| Formula | Space group | Case | experimental value | Method | Result |
|---|---|---|---|---|---|
| CoPt2NiGe4 | Pm | +1.6% uniaxial strain along [100] | - | PET-OMat-S (machine-learned potential) | energy relative to the unstrained cell 1.093 meV/atom; uniaxial stress, positive in tension 1.418 GPa |
| delta′-NbN | P6_3/mmc | -1% strain applied along the [0001] axis | - | PET-OMAD-S (machine-learned potential) | energy relative to the unstrained cell 1.478 meV/atom; uniaxial stress, positive in tension -4.357 GPa |
| InAl3N4 | P3m1 | -1.5% biaxial strain in the (0001) plane | - | PBEsol | lattice constant a 3.159 Å; lattice constant c 10.55 Å; density 4.585 g/cm³; mean distance to the nearest neighbour 1.908 Å; shortest distance from In to its first shell of neighbours 2.060 Å; longest distance from In to its first shell of neighbours 2.176 Å |
| InGaAsSb | R3m | uniaxial [11-20] strain of +1.5%, laterally clamped | - | PET-MAD-S 1.6 (machine-learned potential) | energy relative to the unstrained cell 1.904 meV/atom; uniaxial stress, positive in tension 1.401 GPa |
| Ba2LaTaO6 | R-3 | +4.5% biaxial strain in the (0001) plane | - | r²SCAN | lowest optical phonon at the zone centre (negative if imaginary) 74.17 cm⁻¹ |
| Y6ScInN8 | C2/m | uniaxial [100] strain of +4.5%, laterally clamped | - | PBEsol | electron effective mass 0.27 electron masses |
| Tl2ZnTiS4 | C2/m | +1.5% shear strain between [100] and [010] | - | PET-MAD-S 1.6 (machine-learned potential) | energy relative to the unstrained cell 0.321 meV/atom; shear stress 0.309 GPa |
| MoIr | P-3m1 | - | - | PBE | formation energy 0.10 eV per atom |
| AlB2P3 | P3m1 | +1% uniaxial strain along [0001], other dimensions held | - | GLLB-SC | hole mass (harmonic mean over directions) 0.380 m_e |
| Hg5Se4Te | I-4m2 | -2% uniaxial strain along [001] | - | Stillinger-Weber (force field) | volume 29.1 Å³ per atom |
| ω-Ti | - | - | Ti (P63/mmc): plasma energy = 2.52 eV (Drude fit by eye to infrared optical constants) | PBEsol | density of states within about 0.2 eV of the Fermi level 0.960 states/eV per atom; mean Fermi velocity 2.348 10⁵ m/s; Drude plasma energy (mean over directions) 3.272 eV; Drude plasma energy (in the basal plane) 3.267 eV; Drude plasma energy (along c) 3.284 eV; resistivity times mean free path, ρλ (mean over directions) 13.59 10⁻¹⁶ Ω m² |
| LiMnTaO4 | P4_322 | - | - | PBE+U | lattice constant a 6.257 Å; lattice constant c 8.637 Å |